{"compound": "Mn5Ni2Bi4", "space_group": "F-43m", "method": "r2SCAN", "enthalpy of formation [eV/atom]": -0.08}
{"compound": "CdGa26P26S", "space_group": "R3m", "method": "r2SCANh", "cell volume per atom [Å³/atom]": 20.3}
{"compound": "Mg2SeS", "space_group": "Fd-3m", "system": "temperature: 300", "method": "Boltzmann equation in PET-MAD, on a structure that the potential relaxed and DFT didn't", "proportion of heat-carrying phonon scattering due to 4-phonon interactions at room temperature (Peierls-Boltzmann equation, machine-learning force field) [%]": 6.6, "phonon mean free path at 50% cumulative lattice thermal conductivity at room temperature (BTE, machine-learning potential) [nm]": 56.4, "a-axis lattice thermal conductivity at room temperature (BTE, machine-learned potential) [W/(m·K)]": 5.58, "MLIP-based phonon thermal conductivity in the b direction at room temperature from Boltzmann transport theory [W/(m·K)]": 5.58, "lattice thermal conductivity along the c axis at room temperature (BTE, MLIP) [W/(m·K)]": 5.58}
{"compound": "Cs2BeGeTe4(012) surface", "space_group": "Fddd", "method": "r2SCAN+rVV10", "γ_surf [J/m²]": 0.20}
{"compound": "SeO2", "space_group": "P212121", "method": "r2SCAN+rVV10", "compression modulus [GPa]": 23}
{"compound": "Ge3SiTe6", "space_group": "R-3", "method": "r2SCAN+rVV10", "shear modulus [GPa]": 12, "Young's modulus of elasticity [GPa]": 28}
{"compound": "Sc2HfAu3", "space_group": "Cmmm", "system": "no spin", "method": "r2SCAN", "crystallographic density Dx [g/cm³]": 12.24, "crystal binding energy relative to isolated atoms [eV/atom]": 4.82, "density of states at the Fermi level [per eV per atom]": 0.777}
{"compound": "Mo7Tc", "space_group": "Im-3m", "system": "spin-orbit: if heavy", "method": "r2SCAN with the coupling to phonons", "linear specific heat coefficient γel (r2SCAN, incl. any SOC correction) [mJ/(mol K²)]": 29.90}
{"compound": "Nb2GeSi2As", "space_group": "P4mm", "method": "PBEsol", "net magnetization [μB/atom]": 0.00}
{"compound": "Mg2Pt3O8", "space_group": "P63mc", "method": "HSE06", "cell volume per atom [Å³/atom]": 11.3}
{"compound": "Ta6GaAl3", "space_group": "Amm2", "system": "spin-orbit: if heavy", "method": "Ziman's formula (on r2SCAN's electron-phonon coupling, with PBEsol's spin-orbit correction)", "temperature coefficient of the phonon-limited resistivity at room temperature (r2SCAN, with any spin-orbit correction) [% per K]": 0.365}
{"compound": "Zn3Se2S", "space_group": "Cc", "method": "r2SCAN", "crystallographic density Dx [g/cm³]": 4.94, "decomposition energy (negative if stable) [meV atom⁻¹]": 5, "crystal binding energy relative to isolated atoms [eV/atom]": 2.96}
{"compound": "SmNiB3C", "space_group": "I-42m", "method": "r2SCAN", "cell volume per atom [Å³/atom]": 9.9}
{"compound": "titania-OI", "method": "r2SCAN", "cell volume per atom [Å³/atom]": 9.6, "experiment": "volume = 10.72 Å³/atom (diffraction)"}
{"compound": "Cs8Po", "space_group": "I4/m", "method": "r2SCAN", "cell volume per atom [Å³/atom]": 101.8}
{"compound": "InMoO3", "space_group": "R3c", "system": "temperature: 300", "method": "Boltzmann equation in the hybrid HSE06", "mean frequency-normalised phonon linewidth at room temperature from HSE06 Boltzmann transport [%]": 1.40, "relative coherence contribution to the lattice thermal conductivity at room temperature (BTE, HSE06) [%]": 1.67}